First-principles data

rhombohedral iron(III) fluoride (space group R-3c, #167), -1.5% (0001) biaxial strain by HSE03 → net magnetic moment μ 0.00 μB per atom
Al2InGa3N3As3 (space group P31m, #157), keeping the Al2InGa3N3P3 lattice by r²SCAN → mean distance to the closest neighbouring atom 2.067 Å, mean distance between the arsenic site and the 4 closest atoms 2.341 Å
Li3Fe3PdO8 (space group R-3m, #166), +1.6% (0001) biaxial strain by LDA → net magnetic moment μ 0.92 μB per atom
Sr2Co2O5 (space group P4/mmm, #123) by GGA-PBE → ΔHf -1.80 eV atom⁻¹
TiNb3Al2C2 (space group P3m1, #156), -1.2% (0001) biaxial strain by GGA-PBEsol → relative change in the (0001) interplanar spacing 0.835 %
Ge2SbAuTe5 (space group P3m1, #156) by GGA-PBEsol → a 4.172 Å, lattice constant c 15.78 Å, mass per unit volume 7.695 g cm⁻³, mean distance to the closest neighbouring atom 2.900 Å
CSi2 (space group P3m1, #156) by GGA-PBEsol → volume 12.8 Å³/atom
MgSnZn2O4 (space group P-42m) by PBE+D3 → theoretical bandgap energy 0.70 eV
tetragonal thallium monoselenide (space group I4/mcm, #140) by r²SCAN → volume 29.4 Å³/atom [experiment: volume = 28.02 Å³/atom (diffraction)]
Pb2ZrTiO6 (PZT 50/50) (space group Pmm2, #25), -1% (001) biaxial strain by r²SCAN → volume 13.8 Å³/atom
HfSiO4 (hafnium silicate) (space group C2, #5) by GGA-PBEsol (remark: doubtful) → ΔHf -3.11 eV atom⁻¹ [experiment: HfSiO4 (I41/amd): formation enthalpy = -2050 kJ/mol (powder, 298 K, drop solution calorimetry)]
Hf3V3Al6C10 (space group P-3m1, #164) by GGA-PBEsol → mass per unit volume 6.730 g cm⁻³, mean distance to the closest neighbouring atom 2.067 Å, a 3.262 Å, lattice constant c 25.97 Å, mean distance between the vanadium site and the 6 closest atoms 2.210 Å
PbGe3Si2N8 (space group Pm, #6), uniaxial strain ∥ [010]: -3.6% by PBE+D3 → electron effective mass 0.35 m_e
HgInGaTe4 (space group Aem2, #39) by PET-MAD-S 1.6+D3(BJ) (machine-learned potential) → ΔHf -0.38 eV atom⁻¹
matlockite-type BaFCl (space group P4/nmm, #129), 4.5 GPa by r²SCAN → theoretical minimum direct energy gap 5.815 eV
AlB4N3As2 (space group Cm, #8) by GFN1-xTB (tight binding) (remark: doubtful: it relaxed to a cell whose proportions differ from the given one's by over 8%) → theoretical minimum direct energy gap 1.224 eV
TiBr3 (titanium tribromide), isolated sheet by HSE → largest single-site spin moment (m_max) 0.923 μ_B
Ta2PdSe6, isolated sheet, uniaxial strain of +1.6% in the sheet plane, transverse to the shortest primitive vector by GGA-PBEsol → work function φ 5.14 eV
NiAg2Hg (space group C2/m, #12), +0.8% (100) biaxial strain by GGA-PBE → maximum first-shell bond length around mercury 3.008 Å, relative change in the (100) interplanar spacing -1.015 %
CoPd2Ni (space group P3m1, #156) by EAM (force field) (remark: without LO-TO splitting) → top zone-centre optical mode 276 cm-1
Ru2Pd2GeSi3 (space group Pm, #6) by GGA-PBEsol → mean distance between the ruthenium site and the 10 closest atoms 2.646 Å
ZrWS2 (space group Pmm2, #25), uniaxial strain ∥ [010]: -1% by GGA-PBE → theoretical bandgap energy 0.00 eV
GaB2N2P (space group Amm2, #38) by r2SCAN+rVV10 → volume 13.0 Å³/atom
AgGaSSe, isolated sheet by PBEsol+D3(BJ) → electronic density of states near the Fermi level (within about 0.2 eV) 0.683 states/eV per atom
CdHg4Te5 (space group Imm2, #44) by GGA-PBEsol → GH 14.09 GPa, modulus of elasticity (Hill average) 37.99 GPa, Poisson's ratio (Voigt–Reuss–Hill average) 0.349, isotropic aggregate VP 2.849 km s⁻¹, polycrystalline transverse sound velocity 1.374 km s⁻¹, Debye temperature derived from elastic moduli 141.2 K [experiment: Hg0.8Cd0.2Te (alloy, F-43m): Young's modulus = 48.1 GPa (single crystal, (111) face, Bridgman-grown)]
LiAgCl2 (space group R-3m, #166) by GGA-PBEsol → softest optical mode frequency at q = 0 (negative if unstable) 81.32 cm-1
α-Ga4GeO8 (space group C2/m) by GGA-PBE → theoretical bandgap energy 1.98 eV
Li2BiNbO6 (space group Amm2, #38), uniaxial strain ∥ [010]: -3% by LAK (remark: doubtful) → directionally averaged hole effective mass (harmonic mean) 3.889 m_e
TiPtSi (space group Pnma, #62) by r²SCAN → a 6.354 Å, b lattice parameter 3.796 Å, lattice constant c 7.351 Å, mass per unit volume 10.15 g cm⁻³, mean distance to the closest neighbouring atom 2.470 Å, shortest Ti–neighbor distance in the first coordination shell 2.635 Å [experiment: a = 6.335, b = 3.801, c = 7.336 Å (powder XRD, on the paper's own axes)]
O3-type NaCrS2 (space group R-3m), -3% biaxial strain in the (0001) plane, other dimensions held by GGA-PBEsol → net magnetic moment μ 0.75 μB per atom
macedonite (lead titanate) by GGA-PBEsol → a 3.870 Å, lattice constant c 4.195 Å, mass per unit volume 8.009 g cm⁻³, mean distance to the closest neighbouring atom 1.997 Å [experiment: a = 3.896 Å (perovskite cell, c/a 1.063), density = 7.78 g/cm³ (ceramic)]
Al2SeS (space group P-6m2, #187) by PBE+D3 (remark: without LO-TO splitting) → top zone-centre optical mode 485 cm-1